Compound	Symmetry	System	Functional	Remark	Result	expt.
KMg4SbBi2	P4/mmm, no. 123	uniaxial [001] strain of +2.4%	r2SCAN	-	volume per atom 32.0 Å^3/atom	-
YPtGe	P63mc, no. 186	-	BEEF-vdW	-	enthalpy of formation -1.04 eV/atom	-
Ti6Al2O	P-3m1	-	PBEsol	doubtful: the cell is unstable against strain in DFT	elastic stiffness constant C11 155.2 GPa; elastic stiffness constant C12 181.1 GPa; elastic stiffness constant C13 73.02 GPa; elastic stiffness constant C33 278.4 GPa; elastic stiffness constant C44 51.01 GPa	-
SrAcGaO4	I4mm	-	HSE06	-	computed energy gap 4.89 eV	-
Lu4SnC2Bi	P-6m2, no. 187	-	HSE06	-	B_0 90 GPa	-
Pd3Rh	Pm-3m, no. 221	-	PBEsol	-	room-temperature resistivity 7.4 micro-ohm cm	-
Na2CuTaS4	I-42m, no. 121	-	HSE06	-	computed energy gap 2.16 eV	-
Zr3S3SeTe2	Cm, no. 8	-1.5% (001) biaxial strain	HSE06+D3(BJ)	-	computed energy gap 0.82 eV	-
Sc3RuPt2	P4/mmm, no. 123	-	PBEsol	-	product of resistivity and electron mean free path in the ab plane 12.14 10⁻¹⁶ Ω m²; bulk resistivity × MFP, c direction 22.52 10⁻¹⁶ Ω m²; Poisson's ratio from the Hill-averaged bulk and shear moduli 0.335; polycrystalline longitudinal elastic wave velocity v_l 4.774 km s⁻¹; transverse acoustic velocity v_T in polycrystalline form 2.380 km s⁻¹; θ_D from elastic constants 310.8 K	-
ZrPt2S3Se3	P3m1, no. 156	-	r²SCAN+D3(BJ)	-	volume per atom 21.3 Å^3/atom	-
ordered HgS0.75Se0.25	I4/mmm, no. 139	-	optB88-vdW	-	B_0 65 GPa	-
tin monosulfide	Cmc21, no. 36	-3% (001) biaxial strain	r²SCAN+rVV10	-	computed energy gap 1.13 eV	unstrained SnS (α, herzenbergite): band gap 1.1 eV (bulk)
magnesium gallate	Cmcm, no. 63	-	TASK	doubtful	directionally averaged hole effective mass (harmonic mean) 1.602 mₑ	-
LaBiFeAlO6	R3, no. 146	-	rMGGAC	not the ground state	directionally averaged hole effective mass (harmonic mean) 2.140 mₑ; largest on-site spin moment 4.189 μB	-
Co2Ir2Ni	Cm, no. 8	-	r²SCAN+rVV10	-	average DOS within approximately ±0.4 eV of the Fermi level 1.014 states/eV per atom; spin polarization P close to the Fermi level -22.64 %; largest on-site spin moment 2.074 μB	-
Ca6Mg2N	Fm-3m	-	LDA	-	Poisson's ratio from the Hill-averaged bulk and shear moduli 0.300; polycrystalline longitudinal elastic wave velocity v_l 5.035 km s⁻¹; transverse acoustic velocity v_T in polycrystalline form 2.692 km s⁻¹; θ_D from elastic constants 293.9 K	-
Ba2SrPbTe2S2	P2/m, no. 10	-	PET-MAD-S 1.6 (machine-learned potential)	-	enthalpy of formation -1.79 eV/atom	-
CrB-type yttrium monosilicide	-	-1.5% (100) biaxial strain	r2SCAN	-	min. optical phonon freq. at Γ (imag. as negative) 153.8 cm^-1	-
Ni3N	P6322	+2.4% biaxial strain in the (10-10) plane	HSE06	without LO-TO splitting	ω_max(Γ) 639 cm^-1	-
HfVPtS6	P3m1, no. 156	using the HfNbPtS6 cell parameters	r²SCAN+rVV10	-	average DOS within approximately ±0.2 eV of the Fermi level 0.266 states/eV per atom; spin polarization P close to the Fermi level 80.62 %; largest on-site spin moment 1.312 μB	-
Mg2HgO3	I4/mmm, no. 139	-	PET-OMAD-S (machine-learned potential)	-	elastic stiffness constant C44 50.24 GPa; Poisson's ratio from the Hill-averaged bulk and shear moduli 0.344; polycrystalline longitudinal elastic wave velocity v_l 5.334 km s⁻¹; transverse acoustic velocity v_T in polycrystalline form 2.603 km s⁻¹; θ_D from elastic constants 386.4 K	-
L12 Mn3Ge	-	uniaxial [001] strain of +2.4%	HSE06	-	net magnetic moment μ 3.22 μ_B/atom	unstrained Mn3Ge (D0_22, I4/mmm): saturation moment per atom 0.23 μB (298 K, composition Mn3.4Ge)
ordered LiCdP0.5Sb0.5	R3m, no. 160	-	SevenNet-0 (machine-learned potential)	-	elastic stiffness constant C44 17.53 GPa; Poisson's ratio from the Hill-averaged bulk and shear moduli 0.333; polycrystalline longitudinal elastic wave velocity v_l 3.562 km s⁻¹; transverse acoustic velocity v_T in polycrystalline form 1.781 km s⁻¹; θ_D from elastic constants 211.3 K	-
CaGe2P2	C2/m, no. 12	-	LDA	-	average DOS within approximately ±0.4 eV of the Fermi level 0.100 states/eV per atom	-
LiC2HO2	P-1, no. 2	uniaxial [100] strain of +3%	HISS	-	computed energy gap 5.30 eV	-
Sr2LuBiO6	C2/m, no. 12	-	WC	-	computed min. direct gap 2.221 eV	-
HfRh2Zn	Immm, no. 71	-	r2SCAN	-	length of lattice vector a 4.401 angstrom; b 4.403 angstrom; unit cell dimension c 6.230 angstrom; theoretical density 12.37 g/cm3; mean nearest-neighbour distance 2.696 angstrom; mean nearest-neighbour (NN) distance of zinc for a coordination number of 8 2.696 angstrom	-
YSO	Cmce	-	r²SCAN+D3(BJ)	-	computed min. direct gap 2.438 eV	-
FeC2N2S2	P-1	-	rVV10	-	volume per atom 16.5 Å^3/atom	FeC2N2S2 (C2/m): volume 16.92 Å³/atom (10 K, diffraction)
MnRe3Ga4Si4	I4mm, no. 107	uniaxial [110] strain of -1.5%	PET-MAD-S 1.6 (machine-learned potential)	-	E(ε) − E(0) 2.700 meV atom⁻¹; uniaxial stress (tension positive) -4.250 GPa	-
ScSbSe	P4/nmm, no. 129	-	r2SCAN	-	volume per atom 24.4 Å^3/atom	-
WAlO4	Cmmm, no. 65	uniaxial [001] strain of -4.5%	rMS-RPBEl	-	average DOS within approximately ±0.2 eV of the Fermi level 0.189 states/eV per atom; E(ε) − E(0) 27.72 meV atom⁻¹; uniaxial stress (tension positive) -20.06 GPa	-